Computed values

At the rVV10 level, C$_{14}$H$_{14}$N$_{4}$O$_{4}$ (#2) (remark: doubtful) shows an electron effective mass of 3.80 mₑ. According to HSE06+BSE, BiMgRbCl$_{6}$ (#149) (at a pressure of 3 GPa) has a binding energy E$_{bind}$ of the lowest momentum-direct exciton of 0.941 eV, a lowest bright exciton energy of 4.045 eV, a strong-absorption edge at α = 10 × 10⁴ cm⁻¹ of 3.902 eV, a reflectance at 589 nm of 11.89 % and a real refractive index (589 nm) of 2.052. At the LDA level, VPbS$_{3}$ (#36) (AFM, alternating (001) planes) shows a magnetic moment of 0.00 μ_B/atom. At the PBEsol+DMFT level, Rh$_{3}$Mn$_{2}$Ge (#164) shows a largest paramagnetic-state d-shell local moment at long times of 3.878 Bohr magnetons and a highest instantaneous on-site magnetic moment of the d electrons of 3.990 Bohr magnetons. At the PET-OMAD-S (machine-learned potential) level, NaLiSc2S4 (P3m1) (-3% biaxial strain in the (0001) plane) shows a strain-induced change in total energy of 15.40 meV atom⁻¹ and an average in-plane stress (tensile positive) of -4.568 GPa. In the lab, MgIn2S4 (Fd-3m) at ambient pressure shows a volume of 21.80 Å³/atom (diffraction). At the PBEsol+D3 level, magnesium indium sulfide (#97) (at a pressure of 4 GPa) shows an average volume per atom of 20.2 Å^3/atom. According to GGA-PBEsol, B$_{2}$Al$_{3}$AsSb$_{4}$ (#8) has an E$_{f}$ of 0.18 eV/atom. Experimentally, C16H11N3 (P-1) at ambient pressure has a volume of 9.89 Å³/atom (293 K, diffraction). At the HSE06+D3 level, C$_{16}$H$_{11}$N$_{3}$ (#2) (at a pressure of 1 GPa) shows an average volume per atom of 9.1 Å^3/atom. At the mBEEF level, Rh3CuAl2 (P3m1) shows an E$_{f}$ of -0.49 eV/atom. According to GGA-PBEsol, In$_{3}$AlN$_{4}$ (#38) has an average volume per atom of 14.7 Å^3/atom. At the TASK level, RbCrSe2O8 (P-3) (spins parallel) shows a maximum local spin moment of 3.008 Bohr magnetons. According to GGA-PBEsol, MgPtPd2 (P4/mmm) has a density of states N(E) averaged over approximately E$_{F}$ ± 0.2 eV of 0.998 states/eV per atom, an avg. Fermi velocity v$_{F}$ of 3.729 10⁵ m/s, a polycrystalline shear modulus in the Voigt-Reuss-Hill approximation of 60.53 GPa, a polycrystalline Young's modulus (Hill) of 162.4 GPa, an elastic constant C$_{11}$ of 216.7 GPa and an elastic constant C$_{12}$ of 138.3 GPa. At the GGA-PBEsol level, Ba6MoWO12 (R-3) (-1% biaxial strain in the (10-10) plane) shows an average volume per atom of 17.8 Å^3/atom. According to GGA-PBEsol, CoTa (#221) (-3% biaxial (001) strain at constant perpendicular cell length) (remark: not the ground state) has a calculated band gap E$_{g}$ of 0.00 eV. At the LDA+SOC level, ZnFe$_{2}$RuC (#123) (at a pressure of 15 GPa) shows a density of states N(E) averaged over approximately E$_{F}$ ± 0.2 eV of 0.933 states/eV per atom, a maximum local spin moment of 1.238 Bohr magnetons and a magnitude of the largest atomic orbital magnetic moment of 0.035 Bohr magnetons. According to r²SCAN, Ga$_{2}$Ni$_{4}$FeMn (#123) (uniaxial [001] strain of +3%, laterally clamped) has a magnetic moment of 1.12 μ_B/atom. At the optPBE-vdW level, NbZrSTe3 (P3m1) shows a calculated band gap E$_{g}$ of 0.00 eV. According to GGA-PBEsol, CdSbAs (P3m1) has an incompressibility of 55 GPa. At the rev-vdW-DF2 level, Al5NAs2P2 (R3m) (remark: doubtful: the gap is so narrow that the bands may be crossed or inverted) shows a calculated band gap E$_{g}$ of 0.03 eV. According to rVV10, C8H7BrS2 (P-1) has a polycrystalline shear modulus in the Voigt-Reuss-Hill approximation of 6.00 GPa, a polycrystalline Young's modulus (Hill) of 15.64 GPa and a Poisson's ratio (Voigt–Reuss–Hill average) of 0.302. At the r²SCAN level, PdRbCsC$_{2}$ (#156) shows an average volume per atom of 28.1 Å^3/atom. According to rVV10, C18H12N2Se2 (P-1) has a maximum first-shell C–neighbour separation r$_{max}$ of 1.449 Å. At the GGA-PBEsol level, Ir$_{3}$Cr (#194) (uniaxial [0001] strain of +2.25%, laterally clamped) shows a density of states N(E) averaged over approximately E$_{F}$ ± 0.2 eV of 0.799 states/eV per atom, a spin polarisation of the electronic states near the Fermi level of 32.88 %, a maximum local spin moment of 0.902 Bohr magnetons, a magnetocrystalline anisotropy K per atom (K > 0 for an easy axis) of -0.106 meV atom⁻¹, a MCA energy density (+ easy axis, − easy plane) of -1.240 MJ/m³ and an atomic orbital magnetic moment (most magnetic element) of 0.061 Bohr magnetons. At the r²SCAN level, Cd$_{2}$RhV$_{5}$ (#115) (constrained to the V$_{5}$RhGa$_{2}$ lattice) shows an average nearest-neighbor distance ⟨d$_{NN}$⟩ of 2.433 Å and a mean bond length between the Cd site and its 12 nearest neighbours of 2.655 Å.